Calculated properties

calcium zinc oxide CaZnO₂ (R3m, no. 160) | rigid-ion Morse (force field) | min. optical phonon freq. at Γ (imag. as negative) 72.81 cm⁻¹
ordered Sn₀.₅Si₀.₅O₂ (P6̄m2, no. 187) | SevenNet-l3i5+D3(BJ) (machine-learned potential) | V/N 22.7 Å³ per atom
ordered Al₀.₆₂₅Ga₀.₃₇₅Te₀.₅Se₀.₅, sheet, biaxial in-plane strain ε = -0.8% | PET-OMat-S (machine-learned potential) | total energy per atom referenced to zero strain 1.065 meV/atom | average in-plane stress (tensile positive) -0.632 N/m
BeCu2 (Fd-3m) | r2SCAN | V/N 11.8 Å³ per atom
ordered Ba₀.₅Sr₀.₅TiO₃ (Amm2, no. 38), -0.75% strain applied along the [001] axis | PET-MAD-S 1.6 (machine-learned potential) | V/N 12.4 Å³ per atom
Fe3Co2Pt (Cmmm) | MACE-MPA-0 (machine-learned potential) (remark: doubtful: it relaxed to a cell whose proportions differ from the given one's by over 8%) | bulk modulus K 215 GPa
Fe2AsI, sheet, -0.5% uniaxial strain in its plane, at right angles to a shortest lattice vector | HSE06 | magnetic moment 1.64 Bohr magnetons per atom
ZrO2 (Pca21), -0.5% biaxial strain in the (001) plane | r2SCAN | V/N 11.3 Å³ per atom [experiment: unstrained ZrO2 (Pca21): volume 11.28 Å³/atom (diffraction)]